Simulation summary

crystal, symmetry, system, theory, calculated bandgap [eV], experimental value
hexagonal AuC6, P6/mmm, -, PW91, 0.00, -
SrSnO3, P4/mbm, -, PBE0@PBE, 3.53, "SrSnO3 (orthorhombic perovskite, Pnma): band gap = 4.27 eV (indirect)"
NiAs-type SnCu, P63/mmc, +0.5% uniaxial strain along [0001], PBEsol+D3(BJ), 0.00, -
WZ aluminum arsenide, -, -, HSE06, 2.43, AlAs (F-43m): band gap = 2.2 eV (298 K)
orthorhombic CuFeF4, Cmmm, -, PBE, 0.00, -
open-framework Si (Si24), Cmcm, -, GW (G0W0 from PBE), 1.03, "band gap = 1.29 eV (powder, optical absorption edge)"
CsCl-type SbIn, Pm-3m, -, PBE, 0.00, "SbIn (zincblende, F-43m): band gap = 0.18 eV (298 K)"
monoclinic tin(IV) chloride, P2/c, -, PBE+D3(BJ), 2.33, -